With PET-OMAD-S (machine-learned potential), we obtain for CsK3Cl4 in Cmmm (biaxially strained by +4.5% in the (010) plane) a mean atomic volume of 35.7 Å3/atom. With DFT-LDA, we obtain for K3ClBr2 in P-3m1 (at 0.5 GPa) a mean atomic volume of 30.3 Å3/atom. As measured, unstrained AgGaO2 (Pna21) has a volume of 13.59 Å³/atom (293 K, diffraction). Calculations on α-silver gallium oxide (biaxially strained by -1% in the (0001) plane) with PET-OMAD-S (machine-learned potential) yield a mean atomic volume of 11.7 Å3/atom. In experiments on Ge2N2O (Cmc21), the volume is 13.68 Å³/atom (diffraction). Calculations on Ge2N2O in I4/mmm with DFT (PBEsol) yield a mean atomic volume of 13.3 Å3/atom. Calculations on PbGe9 in I-4m2 with DFT (PBEsol) yield a mean atomic volume of 24.5 Å3/atom. With DFT (PBEsol), we obtain for Ge2SeTe in R-3m a mean atomic volume of 23.5 Å3/atom. Calculations on AgPN2 in I-42d with r2SCAN+D3(BJ)-ATM yield a mean atomic volume of 10.9 Å3/atom. Calculations on Ta2CN in P3m1 with MACE-MPA-0 (machine-learned potential) yield a mean atomic volume of 13.0 Å3/atom. With DFT (PBEsol), we obtain for ZrMn2O6 in P-31m (at 5 GPa) (remark: not the ground state) a mean atomic volume of 10.0 Å3/atom. With HSE06 hybrid DFT, we obtain for Mn3Pb in P63/mmc a mean atomic volume of 19.8 Å3/atom. With DFT (PBEsol), we obtain for La3YLu2Sb3Bi3 in Cm a mean atomic volume of 31.3 Å3/atom. With DFT (PBEsol), we obtain for Cd2ZnTe3 in P3m1 (-0.5% biaxial strain in the (0001) plane) a mean atomic volume of 31.8 Å3/atom. With r2SCAN+rVV10, we obtain for CaMg5As4 in P-3m1 (biaxially strained by -3% in the (10-10) plane) a mean atomic volume of 21.2 Å3/atom. With r2SCAN meta-GGA, we obtain for BaCaSiS4 in P21/m a mean atomic volume of 25.0 Å3/atom. With r2SCAN meta-GGA, we obtain for CdZn3Se2Te2 in Cm (biaxially strained by +2.4% in the (001) plane) a mean atomic volume of 27.8 Å3/atom. With HSE06 hybrid DFT, we obtain for LaAuGa2 in R-3m (biaxially strained by -1.5% in the (0001) plane) a mean atomic volume of 22.0 Å3/atom.